DFT results

crystal, symmetry, system, functional, result, measured
1T-NbS2, -, -, r2SCAN+D3(BJ), unit-cell parameter a 3.369 Å; lattice constant c 5.878 Å, "NbS2 (P-3m1): a = 3.42, c = 5.938 Å (film, 293 K, synchrotron powder XRD)"
CrSi4P4, P1, "S substituting for P (site 1 of 4), 1 in 16", PBEsol, unit-cell parameter a 4.924 Å; unit-cell edge length b 5.588 Å; lattice constant c 6.146 Å; mean dopant-site bond length (CN = 4) 2.329 Å; volume change per atom -0.603 %, -
Sc4CoPd2Zn, R-3m, -, r2SCAN, unit-cell parameter a 4.606 Å; lattice constant c 22.62 Å, -
Zn3WN4, Pmn21, -, HSE06, unit-cell parameter a 6.539 Å; unit-cell edge length b 5.658 Å; lattice constant c 5.316 Å, "a = 6.56, b = 5.681, c = 5.324 Å (synchrotron powder XRD, on the paper's own axes)"
rhombohedral BiAlO3, R3c, "Ge substituting for Al, 1 in 8", r2SCAN, unit-cell parameter a 5.384 Å; lattice constant c 13.38 Å; mean dopant-site bond length (CN = 6) 1.903 Å; volume change per atom 0.576 %, -
TiAl3-type Pd3In, I4/mmm, "gold-on-palladium substitution (site 1 of 2), 1-in-24 replacement", r2SCAN, unit-cell parameter a 4.139 Å; lattice constant c 7.508 Å; mean dopant-site bond length (CN = 12) 2.855 Å; volume change per atom 0.549 %, -
MgLa2HfO6, P2_1/c, "nitrogen-on-oxygen substitution (site 1 of 3), 1-in-24 replacement", HSE06, unit-cell parameter a 5.660 Å; unit-cell edge length b 5.792 Å; lattice constant c 9.816 Å; mean dopant-site bond length (CN = 2) 2.151 Å; volume change per atom 0.462 %, -
Ca2PdCuP2, P-6m2, "Pt substituting for Pd, 1 in 4", r2SCAN, unit-cell parameter a 4.030 Å; lattice constant c 8.197 Å; mean dopant-site bond length (CN = 3) 2.314 Å; volume change per atom 0.130 %, -
InAl3AsSb3, Amm2, "gallium-on-aluminum substitution (next to 1 As and 3 Sb), 1-in-12 replacement", r2SCAN, unit-cell parameter a 4.359 Å; unit-cell edge length b 8.678 Å; lattice constant c 12.30 Å; mean dopant-site bond length (CN = 4) 2.625 Å; volume change per atom -0.079 %, -
Hf3V2Se9Te, P3m1, "bismuth-on-vanadium substitution (next to 6 Se), 1-in-6 replacement", r2SCAN+D3(BJ), unit-cell parameter a 3.716 Å; lattice constant c 30.85 Å; mean dopant-site bond length (CN = 6) 2.879 Å; volume change per atom 2.849 %, -
MnPt9Sn2, P4/mmm, -, r2SCAN, unit-cell parameter a 3.984 Å; lattice constant c 12.00 Å, -
K2PbZrSe4, P2/m, "chlorine-on-selenium substitution (6-fold site), 1-in-16 replacement", r2SCAN, unit-cell parameter a 7.463 Å; unit-cell edge length b 4.167 Å; lattice constant c 7.849 Å; mean dopant-site bond length (CN = 6) 3.177 Å; volume change per atom 0.324 %, -